Computed values

zinc-blende GaP, at p = 1 GPa by PW91 → electron effective mass 0.31 m_e [measured: GaP (F-43m): electron mass = 0.25 m_e (n-type, cyclotron mass, B along [100], pulsed-field cyclotron resonance)]
hafnium tungsten niobium carbide (HfWNbC₃) [P3m1, trigonal] by PW91 → density of states within about 0.2 eV of the Fermi level 0.348 states/eV per atom
calcium nitride (Ca₂N) [R3̄m, rhombohedral] by WC → density of states within about 0.2 eV of the Fermi level 0.298 states/eV per atom, mean Fermi velocity 4.608 10⁵ m/s
zinc-blende GaSb [F4̄3m, cubic] by PET-OMAD-S (machine-learned potential) → shear modulus (Hill average) 26.04 GPa, Young's modulus (Hill average) 66.15 GPa, elastic constant C11 70.71 GPa, elastic constant C12 36.60 GPa, elastic constant C44 34.58 GPa, Poisson's ratio (Hill average) 0.270 [measured: shear modulus = 34.2 GPa (isotropic average of measured elastic constants), Young's modulus = 85 GPa (polycrystal, 298 K), C11 = 88.39 GPa (298 K, ultrasonic wave velocities), C12 = 40.3 GPa (cubic), C44 = 43.3 GPa (zincblende, single crystal), Poisson's ratio = 0.248 (isotropic average of measured elastic constants)]
GaAl₂NP₂ [P3m1, trigonal], under biaxial strain of -2.25% in the (0001) plane by PET-MAD-S 1.6 (machine-learned potential) → energy relative to the unstrained cell 11.41 meV/atom, mean in-plane stress, positive in tension -5.018 GPa
half-Heusler ScPtSb [F-43m] by GW (G0W0 from PBEsol) → calculated smallest direct gap 0.942 eV
wurtzite GaN [P6₃mc, hexagonal] by PET-OMAD-S (machine-learned potential) → mean lattice thermal conductivity at 300 K 206.1 W/(m K), lattice thermal conductivity across the c axis at 300 K 207.8 W/(m K), lattice thermal conductivity along the c axis at 300 K 202.6 W/(m K), mean lattice thermal conductivity at 300 K with a single isotope of each element 271.7 W/(m K) [measured: thermal conductivity = 2 W/(cm K) (approximate), thermal conductivity = 2 W/(cm K) (single crystal, 1e+18 carriers per cm³, in the basal plane, 298 K, n-type, laser flash), thermal conductivity = 200 W/(m K) (along c)]
TiWC [P3m1] by DFT (r2SCAN) → resistivity times mean free path, ρλ (mean over directions) 52.35 10⁻¹⁶ Ω m², resistivity times mean free path, ρλ (in the basal plane) 56.20 10⁻¹⁶ Ω m², resistivity times mean free path, ρλ (along c) 46.05 10⁻¹⁶ Ω m², Poisson's ratio (Hill average) 0.279, longitudinal speed of sound in a polycrystal 6.351 km/s, transverse speed of sound in a polycrystal 3.516 km/s
α-LiAlO2 [R-3m], +1.6% biaxial strain in the (11-20) plane by rigid-ion Morse (force field) → energy relative to the unstrained cell 4.500 meV/atom, mean in-plane stress, positive in tension 5.508 GPa
Ti-Ru-Al compound TiRuAl [I4mm, tetragonal] by MACE-MPA-0 (machine-learned potential) (remark: without LO-TO splitting) → highest zone-center phonon 307 cm-1
fluorite CdF2 [Fm-3m] by PBE0@PBE → calculated band gap 5.90 eV [measured: band gap = 8.0 eV (approximate)]
potassium silver phosphide (K₂AgP) [Cmcm, orthorhombic] by DFT (PBEsol) → calculated smallest direct gap 1.212 eV
cadmium telluride (CdTe) [P6₃/mmc, hexagonal] by PET-OMat-S (machine-learned potential) → volume 29.3 Å³/atom [measured: CdTe (F-43m): volume = 34.01 Å³/atom (diffraction)]
ordered Mg₀.₅Hg₀.₅S [P4̄m2, tetragonal], under biaxial strain of +2% in the (001) plane by PBE+D3 → hole mass (harmonic mean over directions) 0.386 m_e, energy relative to the unstrained cell 2.057 meV/atom, mean in-plane stress, positive in tension 0.678 GPa
ordered Hf₀.₇₅Ti₀.₂₅H₂ [I4/mmm, tetragonal] by DFT (PBEsol) → bulk modulus 153 GPa
rock-salt ScSe [Fm3̄m, cubic] by DFT (PBEsol) → elastic constant C44 23.19 GPa, Poisson's ratio (Hill average) 0.294, longitudinal speed of sound in a polycrystal 5.352 km/s, transverse speed of sound in a polycrystal 2.889 km/s, elastic Debye temperature 355.5 K
Nb₂CSn MAX phase by WC → density of states within about 0.2 eV of the Fermi level 0.438 states/eV per atom
RuIrCuAl [P4mm] by DFT (PBEsol) → formation energy -0.17 eV/atom
LaZn [Pm-3m], -1.5% biaxial strain in the (110) plane, other dimensions held by LDA (VWN) → calculated band gap 0.00 eV [measured: unstrained LaZn (B2, Pm-3m): band gap = 0 eV (a metal, no gap)]
In₃BP₄ [P4̄3m, cubic] by DFT (PBEsol) (remark: doubtful) → mean electronic relative permittivity 13.43, long-wavelength refractive index (mean over directions) 3.664
rock-salt CaTe [Fm-3m] by DFT (r2SCAN) → calculated band gap 1.97 eV [measured: optical gap = 4.1 eV]
pyrite FeS₂ [Pa3̄, cubic] by hybrid DFT (HSE06) → calculated smallest direct gap 1.859 eV
AlB₂N₂P [I4̄m2, tetragonal], under biaxial strain of +1.2% in the (001) plane by DFT (r2SCAN) → calculated band gap 1.30 eV
Ag [Fm-3m], +1.5% biaxial strain in the (001) plane by DFT (PBEsol) → resistivity times mean free path, ρλ (in the basal plane) 8.338 10⁻¹⁶ Ω m², resistivity times mean free path, ρλ (along c) 8.445 10⁻¹⁶ Ω m²